[r²SCAN+rVV10] Eu2PCl (No. 166): average volume per atom = 26 Å3/atom
[r²SCAN+U] NaMn3O6 (Cmcm): total magnetic moment per atom = 0.0 Bohr magnetons per atom
[HSE] PtSnBr6Cl2 (P1): calculated band-gap energy = 2.3 eV
[r²SCAN] ZnK2Te2 (No. 139): mass density = 2.12 g/cm³, E_hull (compound itself excluded from the hull) = 185 meV atom⁻¹, cohesive energy per atom = 2.41 eV/atom
[r²SCAN] Th3P4-type U3As4 (No. 220): average volume per atom = 23 Å3/atom
[DFT-LDA] ThBi3O4F5 (No. 11), compare: mixture: LDA equilibrium volume = 14.47 Å3/atom, LDA formation energy = -2.730 eV/atom
[r²SCAN+U] Cr2F5 (No. 12): formation enthalpy = -2.8 eV/atom
[r²SCAN] Pt3Zr3Sb4 (No. 220): formation enthalpy = -0.9 eV/atom
[r²SCAN] Mn2CN3 (No. 166), (10-11) surface plane: E_surf = 1.0 J m-2
[r²SCAN] K2SnS3 (Cmc21): formation enthalpy = -1.1 eV/atom
[r²SCAN] Al2NiLu (No. 63): average volume per atom = 17 Å3/atom
[r²SCAN+D4] ZrOS (No. 166): average volume per atom = 17 Å3/atom [expt.: ZrOS (P213): volume = 15.40 Å³/atom (diffraction)]
[an independent-particle absorption spectrum (r²SCAN, shifted to HSE06's gap)] rhombohedral GdOF, gap: HSE06, wavelength: 589, thickness: 500: calculated absorption onset relative to the band gap = 0.01 eV, real part of the complex refractive index at 589 nm = 1.84, optical birefringence at 589 nm = 0.025 [expt.: GdOF (phase not stated): refractive index = 1.8 (at 589 nm)]
[r²SCANh] SrZnOS (P63mc): formation enthalpy = -2.1 eV/atom
[r²SCAN] MnCuF5 (No. 15): mass density = 3.85 g/cm³, cohesive energy per atom = 3.99 eV/atom
[GGA-PBE] D019 Al3Ti: average volume per atom = 16 Å3/atom